First-principles data

Crystal & Symmetry & System & observed & Method & Remark & Result \\
\hline
Al$_{3}$In & R$\bar{3}$m, No. 166 & neutral Al vacancy defect (Vac$_{Al}$), biaxially strained by -1.5% in the (111) plane, supercell of 36 atoms, indium-rich & - & MACE-MPA-0 (machine-learned potential) & - & defect formation energy 0.3 eV \\
InGaN2 & C2/m & - & - & PET-OMat-S (machine-learned potential) & - & K$_{0}$ 173 GPa \\
FePdNi$_{2}$ & I4/mmm, No. 139 & - & - & PBEsol & - & net spin moment 1.1 μB/atom \\
Ti$_{2}$GeSi$_{3}$ & C2, No. 5 & (100) facet, t$_{film}$ = 8.4 Å & - & r2SCAN & - & DOS within ~0.2 eV of E$_{F}$ 0.415 states/eV per atom \\
ZrSiC$_{2}$ & R3m, No. 160 & neutral Si vacancy defect (Vac$_{Si}$), 64-atom supercell & - & PBEsol & - & calculated maximum gap around the Fermi energy 0.664 eV; calculated E$_{LUMO}$ − E$_{HOMO}$ 0.053 eV \\
Na$_{3}$AsSe$_{4}$ & P$\bar{4}$2$_{1}$c, No. 114 & (100) facet, t$_{film}$ = 11.1 Å & - & PBE & - & surface energy 0.2 J/m² \\
HgTe & F-43m & (110) surface, 9.2 Å film & HgTe (F-43m): electron affinity 5.5 eV & r2SCAN & - & EA 4.2 eV \\
A-type lutetium oxide & - & (0001) facet, t$_{film}$ = 17.2 Å & bulk Lu2O3 (Ia-3): band gap 5.79 eV (optical spectra) & HSE06@PBE & doubtful: the step to a band edge, which was taken from another method's bands, may not hold here & calculated E$_{g}$ 5.6 eV \\
CsCrS$_{2}$ & R$\bar{3}$m, No. 166 & (11$\bar{2}$0) facet, t$_{film}$ = 3.7 Å & - & r2SCAN & - & max. atomic spin moment m$_{s}$ 2.771 μB \\
HfZr2N3 & I4/mmm & - & - & PET-OMAD-S (machine-learned potential) & - & atomic volume 12 Å^3/atom \\
Bi4Te3Se3 & R-3m & - & - & LDA (VWN) & doubtful: the gap is so narrow that the bands may be crossed or inverted & calculated E$_{g}$ 0.1 eV \\
Ga$_{6}$Te$_{2}$SeS$_{3}$ & - & two-dimensional crystal & - & r2SCAN & doubtful & ionization potential (IP) 6.0 eV \\
InB2N3 & P63/mcm & - & - & LDA & - & unit-cell parameter a 4.849 angstrom; c-axis lattice parameter 6.966 angstrom \\
L12 MnPt3 & Pm-3m & Ag substituting for Mn, 1 in 8 & - & PBE & - & DOS within ~0.4 eV of E$_{F}$ 0.860 states/eV per atom; DOS spin polarization near E$_{F}$ 24.20 %; total magnetic moment per cell 29.27 μB; max. atomic spin moment m$_{s}$ 3.771 μB \\
NaNCO & R3m, No. 160 & neutral Na vacancy defect (Vac$_{Na}$), 32-atom supercell & - & PBE & - & mean radial displacement of the defect's first coordination shell (positive outward) 0.208 angstrom; largest displacement of a host atom 0.271 angstrom \\
SnBiSbTe$_{4}$ & R3m, No. 160 & two-dimensional crystal, 2-layer & - & r²SCAN+rVV10 & doubtful & EA 4.4 eV \\